formula	symmetry	system	theory	remark	result	measured
B5PAs3Sb	R3m, no. 160	-	PET-OMat-S+D3(BJ) (machine-learned potential)	without LO-TO splitting	highest phonon wavenumber at q = 0 (without LO–TO splitting) 770 1/cm	-
Zr5W	C2/m, no. 12	-	PET-MAD-S 1.6 (machine-learned potential)	-	min. optical phonon freq. at Γ (imag. as negative) 55.05 1/cm	-
HfTiGe2Te2	P4mm, no. 99	-	GGA-PBEsol	-	stiffness matrix element C44 80.60 GPa; Poisson's ratio (Hill) 0.226; polycrystalline P-wave velocity 4.691 km/s; polycrystalline transverse sound velocity 2.791 km/s; θ_D from the mean sound velocity 340.4 K	-
AgGa2AsTe2	I-4m2, no. 119	-	r²SCAN	-	volume 27.9 Å³ per atom	-
FeCo2Ga	Fm-3m	-0.75% uniaxial strain along [111]	r²SCAN	-	min. optical phonon freq. at Γ (imag. as negative) 225.5 1/cm	-
CsKLi2Se2	P4mm	-	GGA-PBEsol	-	volume 26.6 Å³ per atom	-
Sr2SnPbSi	Pm	-	HSE	-	θ_D from the mean sound velocity 168.2 K	-
RhPSe	P213, no. 198	-	PET-OMAD-S (machine-learned potential)	-	G_VRH 89.41 GPa; Hill-averaged Young's modulus 224.0 GPa; stiffness matrix element C11 306.1 GPa; stiffness matrix element C12 73.19 GPa; stiffness matrix element C44 74.84 GPa; Poisson's ratio (Hill) 0.253	-
monoclinic AlNbO4	C2/m	+3% uniaxial strain along [010]	r²SCAN	without LO-TO splitting	highest phonon wavenumber at q = 0 (without LO–TO splitting) 934 1/cm	-
NiSnF6	R-3	-2% uniaxial strain along [0001]	r²SCAN	without LO-TO splitting	highest phonon wavenumber at q = 0 (without LO–TO splitting) 616 1/cm	-
TiPtSi	F-43m, no. 216	at 8 GPa	GGA-PBEsol	without LO-TO splitting	highest phonon wavenumber at q = 0 (without LO–TO splitting) 319 1/cm	-
BeAg2PbS4	I-4	-	GGA-PBEsol	-	volume 21.2 Å³ per atom	-
Al4PAs2Sb	I-42m	+3% uniaxial strain along [100]	GGA-PBEsol	-	calculated energy gap 0.97 eV	-
PtPdCu2	Fm-3m, no. 225	-	MACE-MPA-0 (machine-learned potential)	-	min. optical phonon freq. at Γ (imag. as negative) 129.4 1/cm	-
tetragonal PTO	-	ε_[110] = +1.5%, uniaxial	WC	-	elastic strain energy 1.822 meV per atom; σ (uniaxial, tension positive) 3.239 GPa	-
PtNO2F6	Cmmm, no. 65	-	r²SCAN+D3(BJ)	-	volume 12.7 Å³ per atom	-
TaNb2Mn	Immm, no. 71	-	GGA-PBEsol	-	polycrystalline transverse sound velocity 2.533 km/s; θ_D from the mean sound velocity 338.4 K	-
Rb2HfFBr5	I4mm, no. 107	-	r²SCAN+D3(BJ)	doubtful	electron effective mass 1.37 m_0	-
InAl6Sb7	R3m, no. 160	-	optB88-vdW	doubtful: it includes the strain energy of another functional's geometry	formation energy -0.21 eV/atom	-
CuAuAg4	C2/m, no. 12	-	r²SCAN+SOC	-	density of states N(E) averaged over approximately E_F ± 0.2 eV 0.261 states/eV per atom	-
CdHg2Zn2Te5	R3m, no. 160	-	r²SCAN	without LO-TO splitting	highest phonon wavenumber at q = 0 (without LO–TO splitting) 182 1/cm	-
Rh2ZnAl	Fm-3m, no. 225	ε_[001] = -1%, uniaxial	DFT-LDA	-	density of states N(E) averaged over approximately E_F ± 0.2 eV 0.271 states/eV per atom; average band velocity magnitude at E_F 7.883 10⁵ m/s; elastic strain energy 0.923 meV per atom; σ (uniaxial, tension positive) -2.434 GPa	-
Li2SnGeS4	Cm, no. 8	-	HSE	-	formation energy -0.84 eV/atom	-
TiMoSi2	Pmm2, no. 25	-	HSE	-	density of states N(E) averaged over approximately E_F ± 0.2 eV 0.340 states/eV per atom; average band velocity magnitude at E_F 6.528 10⁵ m/s	-
ZrGeO4	I41/amd	+0.5% biaxial strain in the (001) plane	r²SCAN	-	volume 11.9 Å³ per atom	unstrained ZrGeO4 (I41/a): volume = 10.41 Å³/atom (diffraction)
hafnium triselenide (HfSe3)	P21/m, no. 11	-	r²SCAN+D3(BJ)	-	volume 23.6 Å³ per atom	-
Y2Cu2GeSn	P3m1	-	GGA-PBEsol	-	polycrystalline P-wave velocity 4.959 km/s; polycrystalline transverse sound velocity 2.917 km/s; θ_D from the mean sound velocity 357.4 K	-
SiGeC2	P-4m2, no. 115	-	DFT-LDA	-	excess enthalpy over a mechanical mixture of F-43m SiC and F-43m GeC 6.133 meV per atom	-
ScInF6	Fm-3m, no. 225	-	HSE	-	calculated E_g^dir 8.303 eV	-
KTaF6	Fm-3m	-	GGA-PBEsol	-	K_0 17 GPa	-
CaGe2Ir2	I4/mmm, no. 139	-	MACE-MPA-0 (machine-learned potential)	-	volume 19.0 Å³ per atom	-
MgZnS2	P-4m2	-	r²SCAN	-	relative energy E_rel (reference: R3m structure) -2.67 meV per atom	-